HSE06 run on ZnB2GeO6 (No. 148) finished: formation energy from the elements = -2.06 eV per atom
r2SCAN run on YPdAgGe2 (I-4m2) finished: formation energy from the elements = -0.62 eV per atom
LDA run on In8N5P3 (No. 156) (remark: doubtful: it includes the strain energy of another functional's geometry) finished: formation energy from the elements = -0.05 eV per atom
RPA@r2SCAN run on LiSiNO (No. 59) finished: formation energy from the elements = -1.80 eV per atom
vdW-DF-cx run on AuAgS (No. 11) (remark: doubtful: it includes the strain energy of another functional's geometry) finished: formation energy from the elements = -0.01 eV per atom
LDA run on Sn2AuBaGe (No. 107) finished: formation energy from the elements = -0.56 eV per atom
HSE06 run on Mo2W (No. 129) (remark: doubtful: it includes the strain energy of another functional's geometry) finished: formation energy from the elements = 0.01 eV per atom
LDA run on GaNiCu3Zr (No. 160) (remark: doubtful: it includes the strain energy of another functional's geometry) finished: formation energy from the elements = -0.28 eV per atom
LDA run on Pt3S5O (No. 146) (remark: doubtful: it includes the strain energy of another functional's geometry) finished: formation energy from the elements = -0.54 eV per atom
PBEsol run on Ni2CuAl (Fm-3m) finished: formation energy from the elements = -0.38 eV per atom; vs measured: Ni2CuAl (alloy, Pm-3m): formation enthalpy -155.6 kJ/mol, or -0.4032 eV/atom (high-temperature direct reaction calorimetry)
HSE06 run on Ba2AlSbO6 (Fm-3m) finished: formation energy from the elements = -2.51 eV per atom
PET-OMAD-S (machine-learned potential) run on Al2Mg6N (No. 225) finished: formation energy from the elements = -0.18 eV per atom
WC run on ordered Zr0.5Ti0.5N (No. 174) (remark: doubtful: it includes the strain energy of another functional's geometry) finished: formation energy from the elements = -1.75 eV per atom
HSE06 run on NiPdSi2 (No. 123) (remark: doubtful: it includes the strain energy of another functional's geometry) finished: formation energy from the elements = -0.31 eV per atom
PET-OMat-S (machine-learned potential) run on TaWMoN3 (R3) finished: formation energy from the elements = -0.64 eV per atom
HSE06+D3(BJ) run on Sn2TiS5Se (No. 156) finished: formation energy from the elements = -0.86 eV per atom